DFT results

monoclinic InTa3(PO4)6 (Pc)
functional: r²SCAN
energy above hull: 0.0 meV/atom
cohesive energy: 6.00 eV/atom
density: 4.37 g/cm³
formation energy with spin-orbit coupling: -2.627 eV/atom

Cu4GaSn (Cmcm)
functional: r²SCAN
permittivity at 633 nm (ε1): -16
permittivity at 633 nm (ε2): 16

tetragonal Ca4La2Bi3O2 (I4/mmm)
functional: r2SCAN+rVV10
states at the Fermi level per eV per atom of its element (Ca 3d): 0.064
states at the Fermi level per eV per atom of its element (La 5d): 1.08
states at the Fermi level per eV per atom of its element (La 4f): 0.12
states at the Fermi level per eV per atom of its element (Bi 6s): 0.002
states at the Fermi level per eV per atom of its element (Bi 6p): 0.038
states at the Fermi level per eV per atom of its element (O 2p): 0.040

orthorhombic ordered Hf0.5Ti0.5O2 (Cmmm)
functional: r2SCAN+SOC
r2SCAN gap with the coupling: 2.54 eV
lab value: Hf0.5Ti0.5O2 (orthorhombic, Pbcn): optical gap 3.42 eV (nanostructure, nanocrystalline sputtered film, allowed indirect transition, optical transmission)

Na3Ba7Pd2 (Cmmm)
functional: r²SCAN
absorption of a small sphere in water (400 to 700 nm): 51 μm²/μm³
absorption of a small sphere in water (700 to 1350 nm): 9.7 μm²/μm³

tetragonal YTi2Si2 (I4/mmm)
functional: r²SCAN
shear modulus: 69.7 GPa
Young's modulus: 173 GPa
Poisson ratio: 0.24
density: 4.32 g/cm³
hydrostatic bulk modulus: 110 GPa
universal anisotropy index: 0.46

SrCuAl3 (I4mm)
functional: r²SCAN
quadrupole coupling size (Cu): 3.90 MHz
highest NQR line (Cu): 1.95 MHz

tetragonal KAuC2 (P4/mmm)
functional: r²SCAN
electron density of states mass: 1.0 m_e
effective density of conduction states at 300 K: 2.7e+19 per cm³
distance to the next conduction band: 1.72 eV
hole mass: 0.81 m_e
hole density of states mass: 2.5 m_e
effective density of valence states at 300 K: 9.8e+19 per cm³

tetragonal Sr2Ir3PdSn4 (P-4m2)
functional: r²SCAN
interband ε2 (3 eV): 7.3
interband ε2 (5 eV): 5.9

monoclinic K3AuSe13 (P2/c)
functional: r2SCAN+rVV10
electron mass (at 3° from the normal to the ab plane): 0.31 m_e
electron mass (at 3° from a): 0.77 m_e
electron mass (along b): 5.9 m_e

hexagonal Sc3FeAl3Sn2 (P-62m)
functional: r²SCAN
electrons per atom (filled shells, Sn 5s): 1.3
band centre from the Fermi level (filled shells, Sn 5s): -7.99 eV
electrons per atom (filled shells, Sn 5p): 3.2
band centre from the Fermi level (filled shells, Sn 5p): -2.80 eV

orthorhombic Ta2Ru5Si (Pbam)
functional: r²SCAN
computed band gap: 0.00 eV

BiSc3N2 (P63/mmc)
functional: r²SCAN
energy of formation: -1.58 eV/atom

monoclinic Rb3K2As4 (C2/m)
functional: r2SCAN+rVV10
nearest neighbours (As–As): 2.41 Å
nearest neighbours (K–As): 3.42 Å
nearest neighbours (Rb–As): 3.52 Å

tetragonal SrHfO3 (P4/mbm)
functional: r²SCAN
bulk modulus: 165 GPa

Sr2Pd4BiSb3 (P-4m2)
functional: r²SCAN
resistivity times mean free path along worst axis: 43.9 ×10⁻¹⁶ Ω m²

monoclinic Ba(BF4)2 (C2/m)
functional: r2SCAN shifted to the HSE06 gap
refractive index at long wavelengths: 1.41
electronic permittivity: 1.99
refractive index at 589 nm: 1.41
birefringence at long wavelengths: 0.006
birefringence at 589 nm: 0.006
Abbe number: 140

monoclinic Y5CTe5 (C2/m)
functional: r2SCAN+rVV10
reflectance (450 nm): 33 %
reflectance (550 nm): 31 %
reflectance (633 nm): 32 %
reflectance (650 nm): 32 %

orthorhombic Mn3Pt (Pmmn)
functional: r²SCAN
largest spin moment within a sphere: 3.91 μB
lab value: Mn3Pt (Pm-3m): ordered moment 3 μB (for Mn, 77 K, neutron powder diffraction)

cubic Sr6BiO8 (Fm-3m)
functional: r²SCAN
electrons per atom (filled shells, Bi 6s): 1.5
band centre from the Fermi level (filled shells, Bi 6s): -9.62 eV
electrons per atom (filled shells, Bi 6p): 1.4
band centre from the Fermi level (filled shells, Bi 6p): -4.61 eV
electrons per atom (filled shells, O 2p): 5.3
band centre from the Fermi level (filled shells, O 2p): -2.78 eV

orthorhombic VMo2Cr3 (Cmmm)
functional: r²SCAN
states at the Fermi level per eV per atom of its element (V 3d): 0.40
states at the Fermi level per eV per atom of its element (Mo 4d): 0.26
states at the Fermi level per eV per atom of its element (Cr 3d): 0.32

tetragonal Ti8PdCu3 (P4/mmm)
functional: r²SCAN
mean Bader charge (Pd): -1.27 e
mean Bader charge (Cu): -1.19 e

triclinic MgP4O6Cl10 (P-1)
functional: r2SCAN+rVV10
mean electron mass: 15.00 m_e

Ca2MnAs2 (Ibam)
functional: r²SCAN
largest spin moment within a sphere: 3.88 μB

Ca2YScSe4 (P2/m)
functional: r²SCAN
energy of formation: -2.08 eV/atom

tetragonal Ta5Cu4Ge4 (I4/m)
functional: r²SCAN
computed band gap with spin-orbit coupling: 0.00 eV

Ti4ZnC2Sb (P-6m2)
functional: r²SCAN
electrons per atom (filled shells, Sb 5s): 1.6
band centre from the Fermi level (filled shells, Sb 5s): -10.42 eV
electrons per atom (filled shells, Sb 5p): 3.5

triclinic Bi6MgO4(PO4)4 (P-1)
functional: r²SCAN
computed least direct gap with spin-orbit coupling: 3.58 eV

triclinic Pb2RhF8 (P-1)
functional: r²SCAN
net moment: 0.09 μB/atom

monoclinic CsRbSiTe3 (C2/m)
functional: r2SCAN+rVV10
electron density of states mass: 1.0 m_e
effective density of conduction states at 300 K: 2.5e+19 per cm³
distance to the next conduction band: 1.03 eV
hole mass: 1.5 m_e
hole density of states mass: 1.7 m_e
effective density of valence states at 300 K: 5.4e+19 per cm³

hexagonal NH4MgBr3 (P63)
functional: r2SCAN+rVV10
electrons per atom (filled shells, N 2p): 4.2
band centre from the valence band top (filled shells, N 2p): -7.86 eV
electrons per atom (filled shells, H 1s): 0.5
band centre from the valence band top (filled shells, H 1s): -7.86 eV
electrons per atom (filled shells, Br 4p): 5.7
band centre from the valence band top (filled shells, Br 4p): -1.17 eV

orthorhombic SrYAuSi3 (Fmmm)
functional: r²SCAN
mean interband ε2 from 800 to 2500 nm: 12